According to DFT-LDA, TiZrCaSrO6 (space group P-42c) (+2% axial strain in the [001] direction) has a cell volume per atom of 12.1 A^3/atom.
At the GFN1-xTB (tight binding) level, MoWSSe3 (space group P3m1) ((0001) plane strained biaxially by +1.5%) shows a cell volume per atom of 19.3 A^3/atom.
According to MACE-MPA-0 (machine-learned potential), In2AlPSb2 (space group Imm2) has a cell volume per atom of 30.1 A^3/atom.
According to PBE+U, YFe3Ga4O12 (space group C2) has a cell volume per atom of 12.5 A^3/atom.
At the MACE-MPA-0 (machine-learned potential) level, Zn2CdO3 (space group Cmc2_1) ((001) plane strained biaxially by -2%) shows a cell volume per atom of 13.5 A^3/atom.
At the DFT (PBEsol) level, NbTaC2 (space group R-3m) (+2.25% axial strain in the [0001] direction) shows a cell volume per atom of 11.1 A^3/atom.
At the SevenNet-0 (machine-learned potential) level, GaInPSb (space group Pm) ((001) plane strained biaxially by -1.5%) shows a cell volume per atom of 27.7 A^3/atom.
According to DFT-LDA, AlNbHfC (space group P-3m1) has a cell volume per atom of 15.0 A^3/atom.
At the DFT (PBE) level, NbBiLi2O6 (space group R-3) shows a cell volume per atom of 11.6 A^3/atom.
According to DFT (PBEsol), Zr3N (space group P6322) has a cell volume per atom of 17.8 A^3/atom.
At the DFT (PBE) level, InAgSe2 (space group P3m1) shows a cell volume per atom of 29.5 A^3/atom. Measurements on InAgSe2 (I-42d) find a volume of 27.00 Å³/atom (diffraction).
According to rev-vdW-DF2, SbMnO3 (space group I4mm) has a cell volume per atom of 12.3 A^3/atom.
According to DFT (PBEsol), Ni5Co3Ge2Si2 (space group P3m1) has a cell volume per atom of 10.9 A^3/atom.
At the DFT (PBEsol) level, Sb (space group P4/mmm) shows a cell volume per atom of 28.7 A^3/atom. Experimentally, Sb (R-3m) has a volume of 30.20 Å³/atom (diffraction).
At the PBE+D3(BJ) level, Nb2S3Se (space group Pm) shows a cell volume per atom of 19.2 A^3/atom.
According to DFT (PBE), YLaO3 (space group P3m1) ((0001) plane strained biaxially by +2%) has a cell volume per atom of 15.5 A^3/atom.
According to SevenNet-0 (machine-learned potential), YIr2Si2 (space group I4/mmm) (at 3 GPa) has a cell volume per atom of 16.4 A^3/atom. In the lab, YIr2Si2 (P4/nmm) at ambient pressure shows a volume of 16.12 Å³/atom (293 K, diffraction).
According to DFT (PBEsol), TaWTiC3 (space group C2/m) has a cell volume per atom of 10.3 A^3/atom.
At the PET-MAD-S 1.6 (machine-learned potential) level, BaSeO3 (space group P2_1/m) shows a cell volume per atom of 17.4 A^3/atom.
At the DFT (PBE) level, MgCuPb2O4 (space group P4/mmm) shows a cell volume per atom of 16.7 A^3/atom.
At the MACE-MPA-0+D3(BJ) (machine-learned potential) level, cassiterite (SnO2) (under an applied pressure of 12 GPa) shows a cell volume per atom of 11.7 A^3/atom. When SnO2 (P42/mnm) at ambient pressure is measured, the volume is 11.91 Å³/atom (diffraction).
According to r2SCAN+D3(BJ), GaInSb2 (space group P3m1) (under an applied pressure of 1.5 GPa) has a cell volume per atom of 30.4 A^3/atom.
According to DFT (PBE), α-KHF2 (space group I4/mcm) (-0.75% axial strain in the [100] direction) has a cell volume per atom of 14.2 A^3/atom. Measurements on unstrained KHF2 (I4/mcm) find a volume of 13.68 Å³/atom (diffraction).
According to DFT (PBE), TiSiC2 (space group R3m) has a cell volume per atom of 11.8 A^3/atom.